{"compound": "monoclinic sodium holmium iodide (Na3HoI6)", "space_group": "C2, monoclinic", "method": "r²SCAN+rVV10", "volume per atom [Å^3/atom]": 37.2}
{"compound": "monoclinic Cl2 F3 Rb5", "space_group": "C2/m, monoclinic", "method": "r²SCAN+rVV10", "volume per atom [Å^3/atom]": 27.2}
{"compound": "tetragonal nickel monoboride", "space_group": "I41/amd, tetragonal", "method": "r2SCAN", "volume per atom [Å^3/atom]": 7.9, "observed": "NiB (Cmcm): volume = 8.02 Å³/atom (diffraction)"}
{"compound": "C10H22MgO2", "space_group": "C2/c", "method": "r²SCAN+rVV10", "volume per atom [Å^3/atom]": 8.1}
{"compound": "orthorhombic intermetallic GaSn", "space_group": "Cmcm, orthorhombic", "method": "r2SCAN", "volume per atom [Å^3/atom]": 23.2}
{"compound": "Mg2ZrN2", "space_group": "P-3m1", "method": "r²SCAN+rVV10", "volume per atom [Å^3/atom]": 13.6}
{"compound": "rhombohedral copper niobium fluoride (CuNbF6)", "space_group": "R-3, rhombohedral", "method": "r2SCAN", "volume per atom [Å^3/atom]": 13.7}
{"compound": "orthorhombic strontium manganese sulfide (Sr2MnS3)", "space_group": "Pnma, orthorhombic", "method": "r2SCAN", "volume per atom [Å^3/atom]": 24.1}
{"compound": "rhombohedral copper manganese indium selenide (CuMnIn4Se8)", "space_group": "R3m, rhombohedral", "method": "r²SCAN+rVV10", "volume per atom [Å^3/atom]": 24.4}
{"compound": "cubic intermetallic La4IrGa12", "space_group": "Im-3m, cubic", "method": "r2SCAN", "volume per atom [Å^3/atom]": 20.5}
{"compound": "orthorhombic chromium monogermanide", "space_group": "Amm2, orthorhombic", "method": "r2SCAN", "volume per atom [Å^3/atom]": 16.2}
{"compound": "monoclinic Bi3 La6 Sb1 Te2", "space_group": "C2/m, monoclinic", "method": "r²SCAN+rVV10", "volume per atom [Å^3/atom]": 35.2}